DFT results

When CoEuGe₃ [I4mm] is calculated with GGA-PBEsol, the V/N is 17.6 A^3/atom. When P_Se in a sheet of PtHfS₃Se (16.7% P substitution) is calculated with r2SCAN+D3(BJ) (remark: doubtful), the electron affinity (EA) is 5.46 eV. When As_Ga in GaTi₂C MAX phase (1 in every 8 substituted) is calculated with BEEF-vdW, the D(E) averaged from about 0.4 eV below to about 0.4 eV above E_F is 0.364 states/eV per atom. We ran HSE on Zr₄Sc [C2/m] and found that its D(E) averaged from about 0.4 eV below to about 0.4 eV above E_F is 1.151 states/eV per atom. We ran GGA-PBEsol on Nᵢ⁰ in In₃N₂P [P1] (24 atoms per supercell) (remark: doubtful: the moment doesn't fit the electron count, so bands are partly filled on this k-mesh) and found that its cell spin magnetic moment is 1.222 μ_B and its largest on-site spin moment is 0.255 μ_B. We ran r²SCAN on Ni₄TiZr₂Si₄ [Imm2] and found that its theoretical energy gap is 0.00 eV. We ran GGA-PBEsol on the CoTa(010) surface [Cmcm] (d_slab = 8.3 Å) and found that its electron work function is 3.92 eV. When the CoScC₂(100) surface [P4/nmm] (d_slab = 11.6 Å) is calculated with HISS, the D(E) averaged from about 0.2 eV below to about 0.2 eV above E_F is 0.096 states/eV per atom. When the (10-11) surface of CeTi2O6 [P-31m] (13.0 Å film) is calculated with HSE, the ionisation energy is 8.06 eV. When the Au₄Nb(101) surface [I4/m] (d_slab = 10.5 Å) is calculated with GGA-PBEsol, the D(E) averaged from about 0.2 eV below to about 0.2 eV above E_F is 0.663 states/eV per atom. When Zn₆Hg₂SeS₇ [Cm] (short dopant–dopant distance) is calculated with HSE, the theoretical largest spacing between adjacent energy levels near the Fermi level is 2.043 eV, the theoretical E_LUMO − E_HOMO is 2.043 eV and the pairwise interaction energy ΔE_int (positive = repulsive) is 0.066 eV. When wolframite-type GaTaO4 [P2/c] is calculated with r²SCAN, the a is 4.594 Å, the b-axis length is 5.575 Å and the lattice parameter c is 4.966 Å. In experiments on it, a = 4.593, b = 5.569, c = 4.965 Å (298 K, synchrotron powder XRD, on the paper's own axes). We ran r2SCAN-L on Au₂RhIr₃La₄ [Cm] and found that its ΔE_f is -0.78 eV per atom. When an atomically thin sheet of IrMnCl₆ [C2] (1-layer) is calculated with LDA (remark: doubtful: it includes the strain energy of another functional's geometry), the ΔE_f is -0.85 eV per atom. We ran r2SCAN+rVV10+SOC on Cu₅Pt₄Ge [P1̄] and found that its D(E) averaged from about 0.2 eV below to about 0.2 eV above E_F is 0.313 states/eV per atom. We ran HSE06+D3 on Sn₂TeSe₆ [C2/m] and found that its theoretical energy gap is 0.70 eV.